Computed values

Formula & Symmetry & System & Method & Result & experiment \\
\hline
6H-SiC & - & - & r2SCANh & calculated maximum gap around the Fermi energy 2.974 eV; calculated highest occupied to lowest unoccupied eigenvalue gap 2.974 eV & band gap = 3.0 eV (6H, UV-Vis-NIR transmission) \\
CsH2N & P1 & neutral Cs vacancy, 52-atom cell & DSH & calculated maximum gap around the Fermi energy 2.479 eV; calculated highest occupied to lowest unoccupied eigenvalue gap 2.044 eV; total magnetic moment per cell 1 Bohr magnetons & - \\
ordered Mg$_{0.5}$Cd$_{0.5}$Se$_{0.75}$Te$_{0.25}$ & C2 & point defect $\mathrm{Cu_{Cd}}$, 25% Cu doping & HSE06 hybrid DFT & calculated maximum gap around the Fermi energy 1.917 eV; calculated highest occupied to lowest unoccupied eigenvalue gap 0.000 eV & - \\
ilmenite-type LiNbO$_{3}$ & - & point defect $\mathrm{Sb_{Nb}}$, sublattice concentration 1/8 & DD-RSH-CAM & calculated maximum gap around the Fermi energy 6.621 eV; calculated highest occupied to lowest unoccupied eigenvalue gap 6.621 eV & undoped LiNbO3 (R3c): optical gap = 3.7 eV (298 K) \\
Li2LaBiSe4 & P2/m & - & MS-PBEl & calculated maximum gap around the Fermi energy 1.515 eV; calculated highest occupied to lowest unoccupied eigenvalue gap 1.515 eV & - \\
Ba$_{2}$BiNbO$_{6}$ & R3 & point defect $\mathrm{V_{O}}^{0}$ (3-fold site), supercell of 30 atoms & HSE06 hybrid DFT & calculated maximum gap around the Fermi energy 2.476 eV; calculated highest occupied to lowest unoccupied eigenvalue gap 2.476 eV & Ba2BiNbO6 (double perovskite, R-3): band gap = 2.8 eV (film, 300 K, UV-vis-NIR absorption) \\
Al$_{6}$BP$_{7}$ & R3m & point defect $\mathrm{Se_{P}}$ (site 4 of 7), sublattice concentration 1/21 & r2SCAN meta-GGA & calculated maximum gap around the Fermi energy 1.236 eV; calculated highest occupied to lowest unoccupied eigenvalue gap 0.000 eV & - \\
tiemannite (HgSe) & - & point defect $\mathrm{As_{Hg}}$, sublattice concentration 1/16 & GGA-PBEsol & calculated maximum gap around the Fermi energy 0.229 eV; calculated highest occupied to lowest unoccupied eigenvalue gap 0.000 eV & undoped HgSe (F-43m): band gap = 0.0 eV (zero-gap material) \\
ordered Sn$_{0.25}$Ge$_{0.25}$Si$_{0.5}$O$_{2}$ & P2 & point defect $\mathrm{Fe_{Sn}}$, sublattice concentration 1/4 & HSE06 hybrid DFT & calculated maximum gap around the Fermi energy 2.048 eV; calculated highest occupied to lowest unoccupied eigenvalue gap 2.048 eV; total magnetic moment per cell 4 Bohr magnetons; largest local magnetic moment (spin contribution) 3.433 Bohr magnetons & - \\
Mg3BN3 & P63/m & neutral B-on-N antisite, 28-atom cell & HSE06 hybrid DFT & calculated maximum gap around the Fermi energy 1.364 eV; calculated highest occupied to lowest unoccupied eigenvalue gap 1.364 eV; total magnetic moment per cell 2 Bohr magnetons; largest local magnetic moment (spin contribution) 0.541 Bohr magnetons & - \\
ZnAl2O4 spinel & Fd-3m & Ag substituting for Zn, 1 in 8 & GGA-PBEsol & calculated maximum gap around the Fermi energy 3.130 eV; calculated highest occupied to lowest unoccupied eigenvalue gap 0.000 eV & - \\
wolframite-type ScTaO$_{4}$ & - & point defect $\mathrm{Pt_{Sc}}$, sublattice concentration 1/4 & DD-PBE0 & calculated maximum gap around the Fermi energy 1.830 eV; calculated highest occupied to lowest unoccupied eigenvalue gap 1.830 eV; total magnetic moment per cell 1 Bohr magnetons; largest local magnetic moment (spin contribution) 0.587 Bohr magnetons & - \\
Sr2PbO4-type Cd$_{2}$SnO$_{4}$ & - & - & r2SCAN meta-GGA & calculated maximum gap around the Fermi energy 1.131 eV; calculated highest occupied to lowest unoccupied eigenvalue gap 1.131 eV & - \\
ordered MoSe$_{1.5}$Te$_{0.5}$ & - & sheet & HSEsol & calculated maximum gap around the Fermi energy 1.793 eV; calculated highest occupied to lowest unoccupied eigenvalue gap 1.793 eV & - \\
Zn$_{2}$BiVO$_{6}$ & P-1 & point defect $\mathrm{As_{O}}$ (site 1 of 6), sublattice concentration 1/24 & HSE06 hybrid DFT & calculated maximum gap around the Fermi energy 1.350 eV; calculated highest occupied to lowest unoccupied eigenvalue gap 1.350 eV; total magnetic moment per cell 1 Bohr magnetons; largest local magnetic moment (spin contribution) 0.367 Bohr magnetons & undoped Zn2BiVO6 (P-1): band gap = 2.4 eV (powder, diffuse reflectance) \\
wolframite-type GaTaO$_{4}$ & P2/c & point defect $\mathrm{Se_{Ga}}$, sublattice concentration 1/4 & r2SCAN+rVV10 & calculated maximum gap around the Fermi energy 1.851 eV; calculated highest occupied to lowest unoccupied eigenvalue gap 0.932 eV & undoped GaTaO4 (P2/c): band gap = 4.61 eV (powder, diffuse reflectance) \\